First-principles data

When Sr3PbNiO6 [R-3c] is calculated with DFT-r2SCAN, the crystallographic density Dx is 6.42 g/cm^3, the E_compound − E_competing phases is 115 meV/atom and the cohesive energy per atom is 4.81 eV atom⁻¹.
We ran DFT-HSE06 on Bi2Sn3Te2S4 [R-3m] and found that its theoretical bandgap energy is 0.26 eV.
We ran BEEF-vdW, on RPBE's structures on the Pd5Ga2Si(201) surface [Pbam] (slab: large) and found that its BEEF-vdW hydrogen adsorption energy E_ads is -0.07 eV, its BEEF-vdW sulfur adsorption energy E_ads is -1.15 eV and its E_ads(H) − E_ads(S) (BEEF-vdW) is 1.09 eV.
We ran r2SCAN+rVV10 on ScTe5 [Cmcm] and found that its ΔHf is -0.54 eV atom⁻¹.
When PdCrTe4 [P2/m] is calculated with DFT-r2SCAN, the theoretical bandgap energy is 0.00 eV.
We ran r2SCAN+rVV10 on AgMo7Se16 [Cm] and found that its K0 is 44 GPa.
We ran DFT-PBEsol on α-PbO2-type GeO2 [Pbcn] and found that its ionisation energy of a hydrogen-like donor is 17.4 meV, its donor Bohr radius is 29.3 Å and its static permittivity εs in the screened Coulomb potential of a point charge is 14.1.
We ran DFT-HSE06 on Zr3SnO8 [P-43m] and found that its theoretical bandgap energy is 5.77 eV.
We ran DFT-r2SCAN on Ti2V2C3 [R-3m] and found that its crystallographic density Dx is 5.29 g/cm^3, its E_compound − E_competing phases is 16 meV/atom, its cohesive energy per atom is 6.74 eV atom⁻¹ and its density of states at the Fermi level is 0.27 per eV per atom.
When C6H14O4N4S [C2/c] is calculated with r2SCAN+rVV10, the K0 is 20 GPa.
Experiment gives RbAuI3 (C2/m) a volume of 40.85 Å³/atom (295 K, diffraction). We ran r2SCAN+rVV10 on RbAuI3 [C2/m] and found that its volume per atom is 39.7 Å³ per atom.
We ran derived from HSE06, and from the study of doping limits (r2SCAN, against HSE06's band edges) on Ba2CdTe3 [Pnma] and found that its energy span from the hole-doping limit to the electron-doping limit is 2.12 eV.
As measured, CdSe (P63mc) has a formation enthalpy of -136.1 kJ/mol (298 K). We ran r2SCAN+rVV10 on CdSe [P4/nmm] and found that its ΔHf is -0.58 eV atom⁻¹.
When TaNbC2 [R-3m] is calculated with r2SCAN+rVV10, the crystallographic density Dx is 11.11 g/cm^3, the E_compound − E_competing phases is 18 meV/atom, the cohesive energy per atom is 8.33 eV atom⁻¹ and the density of states at the Fermi level is 0.33 per eV per atom.
When MnIn17Mo3O36 [P1] is calculated with DFT-r2SCAN, the K0 is 166 GPa.
We ran r2SCAN+U on Y3VO6 [R-3] and found that its energy to create one oxygen vacancy on a crystal facet is 6.00 eV.